Computed values

rVV10 run on 3R-NbS2 (R3m) (remark: without LO-TO splitting) finished: highest Γ-point phonon frequency = 369 cm⁻¹ [observed: highest zone-centre phonon 450 cm⁻¹ (3-layer polytype, Raman spectroscopy)]
r2SCAN run on intermetallic Zr4PdLi (P4/mmm) (remark: without LO-TO splitting) finished: highest Γ-point phonon frequency = 366 cm⁻¹
HSE06 run on GePdNi2Si2 (P4mm) (remark: without LO-TO splitting) finished: highest Γ-point phonon frequency = 366 cm⁻¹
PBEsol run on intermetallic Cu3Ni2 (C2/m) (remark: without LO-TO splitting) finished: highest Γ-point phonon frequency = 274 cm⁻¹
MEAM (force field) run on L12 Pt3Ni (Pm-3m) (remark: without LO-TO splitting) finished: highest Γ-point phonon frequency = 211 cm⁻¹
PBEsol run on NiPtF6 (R-3), +1.5% biaxial strain in the (10-10) plane (remark: without LO-TO splitting) finished: highest Γ-point phonon frequency = 552 cm⁻¹
PBEsol run on ordered AlAs0.5Sb0.5 (Pmn21), at a pressure of 4.5 GPa (remark: without LO-TO splitting) finished: highest Γ-point phonon frequency = 382 cm⁻¹
r2SCAN run on Hf2Pd3Ag (P4mm), -0.5% uniaxial strain along [001] (remark: without LO-TO splitting) finished: highest Γ-point phonon frequency = 188 cm⁻¹
PET-OMat-S+D3(BJ) (machine-learned potential) run on C2H3AgClN (P21/m), at a pressure of 6 GPa (remark: without LO-TO splitting) finished: highest Γ-point phonon frequency = 3073 cm⁻¹
PET-MAD-S 1.6+D3(BJ) (machine-learned potential) run on Ga3BAs4 (P-4m2), at the lattice parameters of Ga3BP4 (remark: without LO-TO splitting) finished: highest Γ-point phonon frequency = 649 cm⁻¹
r2SCAN run on Pb4SSe3 (R-3m) (remark: without LO-TO splitting) finished: highest Γ-point phonon frequency = 206 cm⁻¹
r2SCAN+D3(BJ) run on ordered Hf0.5Ti0.5Se2 (P2/m), +1% (100) biaxial strain (remark: without LO-TO splitting) finished: highest Γ-point phonon frequency = 269 cm⁻¹
PBEsol+D3 run on magnesium cadmium mercury selenide Mg2Cd2HgSe5 (Imm2) (remark: without LO-TO splitting) finished: highest Γ-point phonon frequency = 309 cm⁻¹
r2SCAN run on Cu2GeS2Se (Imm2) (remark: without LO-TO splitting) finished: highest Γ-point phonon frequency = 386 cm⁻¹
r2SCAN run on TaP (I41md), -0.8% uniaxial strain along [110] (remark: without LO-TO splitting) finished: highest Γ-point phonon frequency = 412 cm⁻¹ [observed: unstrained TaP (I41md): highest zone-centre phonon 411 cm⁻¹ (single crystal, Raman at room temperature)]
PBEsol run on AlB2N3 (Cmc21), +1% (001) biaxial strain (remark: without LO-TO splitting) finished: highest Γ-point phonon frequency = 1086 cm⁻¹
PBEsol run on Li2SrSnTe2Se2 (Fmm2) (remark: without LO-TO splitting) finished: highest Γ-point phonon frequency = 322 cm⁻¹
PBEsol run on chromium nitride Cr6N (P-31m) (remark: without LO-TO splitting) finished: highest Γ-point phonon frequency = 691 cm⁻¹
rVV10 run on TiAs2O6F2 (P-3) (remark: without LO-TO splitting) finished: highest Γ-point phonon frequency = 884 cm⁻¹
r2SCAN run on intermetallic Cu2PtNiAl2 (P4mm) (remark: without LO-TO splitting) finished: highest Γ-point phonon frequency = 330 cm⁻¹
r2SCAN run on NaSrCaInBr6 (R3) (remark: without LO-TO splitting) finished: highest Γ-point phonon frequency = 189 cm⁻¹
PBEsol run on tantalum palladium germanide TaPdGe (P63mc) (remark: without LO-TO splitting) finished: highest Γ-point phonon frequency = 248 cm⁻¹
PET-OMat-S (machine-learned potential) run on Ca2Ge3 (C2/m) (remark: without LO-TO splitting) finished: highest Γ-point phonon frequency = 214 cm⁻¹
HSEsol+SOC run on chalcopyrite ZGP, +0.5% (110) biaxial strain (remark: without LO-TO splitting) finished: highest Γ-point phonon frequency = 407 cm⁻¹ [observed: unstrained ZnGeP2 (I-42d): highest zone-centre phonon 399 cm⁻¹ (optical phonon spectroscopy)]